DFT results

SSeZr, freestanding sheet by DFT (LDA) -> directional harmonic mean hole mass ⟨1/m_h*⟩⁻¹ 0.185 m_0
Au2S6TeV3 (space group P-62m, #189) by PET-MAD-S 1.6 (machine-learned potential) -> volume per atom 17.5 Å3/atom
Si2TiV (space group Pmmm, #47) by PET-MAD-S 1.6 (machine-learned potential) -> G_VRH 69.84 GPa, Hill-averaged Young's modulus 181.0 GPa, polycrystalline Poisson's ratio ν (Hill average) 0.296, longitudinal acoustic velocity (polycrystalline average) 7.129 km s⁻¹, isotropic aggregate V_S 3.839 km s⁻¹, Debye temperature from elastic constants 534.9 K
NiCoB2 (space group P21/m), -1% uniaxial strain along [100] by DFT-PBEsol -> DOS within ~0.2 eV of E_F 0.482 states/eV per atom, strain energy per atom 0.896 meV/atom, stress along the uniaxial loading direction (positive for tension) -3.926 GPa
La2MoSbSe2 (space group P-4m2) by LDA (VWN) -> DOS within ~0.2 eV of E_F 0.851 states/eV per atom
BrFeNiSb (space group P3m1, #156) by DFT-PBEsol -> enthalpy of formation 0.12 eV atom⁻¹
Ir2Pb2O7 (space group Fd-3m), -1% biaxial strain in the (111) plane by PET-OMat-S+D3(BJ) (machine-learned potential) -> strain energy per atom 2.783 meV/atom, average in-plane stress (σ_xx + σ_yy)/2 (tensile > 0) -3.570 GPa
ordered Cd0.5Hg0.5S0.5Te0.5 (space group P3m1, #156) by DFT-r2SCAN -> volume per atom 30.6 Å3/atom
MnP-type FeP, +1.5% biaxial strain parallel to (001) by PET-OMat-S (machine-learned potential) -> strain energy per atom 6.001 meV/atom, average in-plane stress (σ_xx + σ_yy)/2 (tensile > 0) 5.468 GPa
AgAl2Ti (space group P-6m2, #187) by DFT-PBEsol -> DOS within ~0.2 eV of E_F 0.507 states/eV per atom, ⟨v_F⟩ 3.705 10⁵ m/s
ordered Mg0.5Zn0.5SnO3 (space group R3, #146) by DFT-PBE (remark: doubtful: it includes the strain energy of another functional's geometry) -> enthalpy of formation -1.78 eV atom⁻¹
Al2InP3 (space group P3m1, #156) by rVV10 (remark: doubtful) -> DOS within ~0.2 eV of E_F 0.351 states/eV per atom
A15 Mo3Ga (space group Pm-3n) by DFT-PBE -> volume per atom 15.3 Å3/atom; vs measured: volume 15.06 Å³/atom (30 K, diffraction)
Na2CoHfO4 (space group C2/m) by DFT-PBEsol -> enthalpy of formation -2.22 eV atom⁻¹
Sn2CGe (space group Pm) by PET-OMat-S (machine-learned potential) -> lowest zone-center optical phonon frequency (negative if imaginary) -30.86 cm^-1
ordered Sn0.5Ge0.5O2 (space group I41md, #109), +3% equibiaxial strain in (001), other strain components zero by DFT-PBEsol (remark: doubtful) -> average electronic part of the relative permittivity 5.000, n_avg (long-wavelength limit, mean over directions) 2.236